Simulation summary

With PBE, we obtain for WTi2VO8 (No. 12) (-0.5% biaxial strain in the (010) plane) a lattice parameter a of 9.350 Å, a b-axis length of 5.955 Å, a cell length c of 4.675 Å, a density ρ of 5.851 g/cc, a mean distance to the closest neighbouring atom of 1.956 Å and a minimum first-shell distance around O of 1.939 Å. Calculations on yttrium orthoaluminate (YAlO3) (No. 167) with PBE yield an energy relative to the I4/mcm phase of -21.70 meV/atom. With r2SCAN, we obtain for Cs2TiBr3I3 (No. 160) (on the lattice of Cs2ZrBr3I3) a mean distance to the closest neighbouring atom of 2.940 Å and a mean bond length between the Ti site and its 6 nearest neighbours of 2.653 Å. Calculations on CsBr2F (No. 123) with revTPSS yield a calculated E_g of 2.02 eV. With RPBE, we obtain for SrMgO2 (R-3m) a calculated E_g of 3.75 eV. Calculations on KAl2TaO6 (No. 99) with RPBE (remark: doubtful: the gap is so narrow that the bands may be inverted) yield a m_e* of 0.37 m₀. Calculations on CdZn2O3 (No. 186) with optB88-vdW yield a calculated E_g of 0.19 eV. Calculations on Zn6S3SeTe2 (No. 156) (+1.6% biaxial strain in the (0001) plane) with PBEsol yield a lattice parameter a of 4.050 Å, a cell length c of 19.48 Å, a density ρ of 4.935 g/cc, a mean distance to the closest neighbouring atom of 2.400 Å, a minimum first-shell distance around Se of 2.433 Å and a maximum first-shell bond length around selenium of 2.470 Å. Calculations on TiNi2Zn (Pmmm) with optB88-vdW yield a min. optical phonon freq. at Γ (imag. as negative) of 158.5 cm^-1. With PET-OMat-S (machine-learned potential), we obtain for zinc-blende CdS (F-43m) (-2% uniaxial strain along [001]) an atomic volume of 26.1 Å3/atom. As measured, unstrained CdS (F-43m) has a volume of 24.81 Å³/atom (diffraction). With PBEsol, we obtain for LaCu3Pt2 (No. 191) (+1.6% uniaxial strain along [1-100], other dimensions held) a density of states within about 0.2 eV of the Fermi energy of 0.282 states/eV per atom, a strain energy per atom of 2.453 meV/atom and a uniaxial normal stress (compression negative) of 3.238 GPa. Calculations on a sheet of HfNBr (+1% biaxial strain in its plane) with PBEsol yield an EA of 4.23 eV. With r²SCAN+rVV10, we obtain for La2PbHfO6 (No. 148) an atomic volume of 15.9 Å3/atom. With PBEsol, we obtain for potassium hexachloromolybdate(IV) (K2MoCl6) (No. 225) (+0.75% biaxial strain in the (111) plane) a density of states within about 0.2 eV of the Fermi energy of 0.550 states/eV per atom, a spin polarization around the Fermi energy of 100 %, a largest on-site spin moment of 1.561 Bohr magnetons, a strain energy per atom of -0.112 meV/atom and an avg. in-plane stress (+ = tension) of 0.247 GPa. With GFN1-xTB (tight binding), we obtain for 14H-silicon carbide (-3.6% biaxial strain in the (0001) plane) a calculated E_g of 1.97 eV. When unstrained SiC (8H, P63mc) is measured, the band gap is 2.86 eV (indirect, exciton gap). With PBEsol, we obtain for Au8S (No. 216) (at 2 GPa) an atomic volume of 18.7 Å3/atom. Calculations on zinc selenide (ZnSe) (No. 129) with PBEsol+D3(BJ)-ATM (remark: without LO-TO splitting) yield a highest optical phonon frequency at Γ of 246 cm^-1. In the lab, ZnSe (zincblende, F-43m) shows a highest zone-centre phonon of 207 cm⁻¹ (Raman scattering). Calculations on FePtNi6 (No. 123) with SevenNet-0 (machine-learned potential) yield a min. optical phonon freq. at Γ (imag. as negative) of 102.8 cm^-1. Calculations on Al6PAs5 (No. 6) (-4.5% biaxial strain in the (001) plane, other dimensions held) with PBE yield a m_e* of 0.29 m₀. Calculations on SnCdSeTe (No. 123) with PET-OMAD-S (machine-learned potential) yield a single-crystal elastic constant C44 of 17.42 GPa, a VRH Poisson's ratio of 0.301, a polycrystalline longitudinal elastic wave velocity v_l of 3.555 km/s, a transverse acoustic velocity v_T in polycrystalline form of 1.897 km/s and a Debye temperature (elastic) of 211.5 K. Calculations on TiMoN2 (P-3m1) (+0.5% biaxial strain in the (0001) plane) with r2SCAN yield an average band velocity magnitude at E_F of 3.474 10⁵ m/s, a strain energy per atom of 0.820 meV/atom and an avg. in-plane stress (+ = tension) of 3.130 GPa. Calculations on Bi2Fe2Co2O9 (No. 14) with PBE+U yield a formation energy of -1.54 eV atom⁻¹. Calculations on NbCd (No. 51) with SevenNet-l3i5 (machine-learned potential) yield a min. optical phonon freq. at Γ (imag. as negative) of -43.92 cm^-1. With PBE0@PBE, we obtain for CaCdZn6S8 (No. 111) a calculated direct band gap of 3.730 eV.